PBEsol predicts that a sheet of CaCdCl4 has a calculated energy gap of 4.1 eV. MS2 gives TaGa₃ in I4/mmm a calculated energy gap of 0.0 eV. r2SCAN+D3(BJ) gives ordered AlP₀.₂₅As₀.₇₅ in Pmm2 (+3% biaxial strain in the (001) plane, other dimensions held) a calculated energy gap of 1.7 eV. WC predicts that PbSnSTe in R3m (+1.2% biaxial strain in the (0001) plane) (remark: doubtful: the gap is so narrow that the bands may be crossed or inverted) has a calculated energy gap of 0.1 eV. PBE0@PBE gives ordered MgS₀.₇₅Te₀.₂₅ in Pm a calculated energy gap of 3.6 eV. HSE06@PBE gives hexagonal Lu₂O₃ (+0.75% biaxial strain in the (0001) plane) a calculated energy gap of 5.8 eV. In the lab, unstrained Lu2O3 (Ia-3) shows a band gap of 5.5 eV. PBEsol gives Sn₃Si₂GeSe₁₂ in P2 (at 2.5 GPa) a calculated energy gap of 0.7 eV. PBEsol gives K₅AuO₂I₂ in Pbam (at 4 GPa) a calculated energy gap of 2.5 eV. GW (G0W0 from PBE) gives zinc-blende SiGe in F-43m a calculated energy gap of 1.0 eV. Experimentally, Si0.5Ge0.5 (alloy, amorphous) has an optical gap of 1.43 eV (film, hydrogenated a-Si,Ge:H, about 50 at.% Ge, magnetron sputtered, Tauc plot). r2SCANh gives YScAlN₃ in P3m1 (on the lattice of YScGaN3) a calculated energy gap of 1.4 eV. PBE predicts that InGaO₃ in R3m (on the lattice of InAlO3) has a calculated energy gap of 0.0 eV. In experiments on unstrained InGaO3 (β-Ga2O3 type, C2/m), the band gap is 3.3 eV (approximate). GW (G0W0 from PBE) gives ordered AlAs₀.₅Sb₀.₅ in P-4m2 (+2% biaxial strain in the (001) plane, other dimensions held) a calculated energy gap of 1.0 eV. r2SCAN predicts that ordered In₀.₄Ga₀.₆Sb in Imm2 (-3.6% uniaxial strain along [100]) has a calculated energy gap of 0.0 eV. As measured, unstrained In0.4Ga0.6Sb (alloy, F-43m) has a band gap of 0.4 eV (polycrystal, 300 K, electrical and optical). GW (G0W0 from PBE) predicts that 1T-HfS₂ in P-3m1 has a calculated energy gap of 1.8 eV. Experiment gives it a band gap of 1.96 eV (1T octahedral layered). LDA gives SnZr₃SSe₇ in P3m1 (remark: doubtful: the gap is so narrow that the bands may be crossed or inverted) a calculated energy gap of 0.0 eV. PBEsol predicts that ScInO₃ in R3c (at 6 GPa) has a calculated energy gap of 3.0 eV. mBJ gives Na₂CaSnO₄ in C2/m (-1.6% biaxial strain in the (010) plane) (remark: doubtful) a calculated energy gap of 0.4 eV. PBE+U predicts that TaVO₅ in Cmcm (on the lattice of TaNbO5) has a calculated energy gap of 0.2 eV. PBEsol gives ordered Si₁.₅Ge₁.₅N₄ in R3 a calculated energy gap of 2.8 eV. HSE06@PBE predicts that ordered AlTe₀.₅Se₀.₂₅S₀.₂₅ in P3m1 (at 4 GPa) has a calculated energy gap of 1.2 eV. rVV10 predicts that Sr₂Fe₂O₅ in P4/mmm has a calculated energy gap of 0.0 eV. When Sr2Fe2O5 (Ima2) is measured, the band gap is 2.0 eV (film, optical transmission edge). PBEsol predicts that MgSn₇O₈ in R3m has a calculated energy gap of 0.3 eV. r2SCAN predicts that CdZnO2 in Pmn21 (Pm order with 50% unlike pairs) has a calculated energy gap of 0.5 eV. PBE gives LuNbO₄ in P-4m2 (at 10 GPa) a calculated energy gap of 1.4 eV.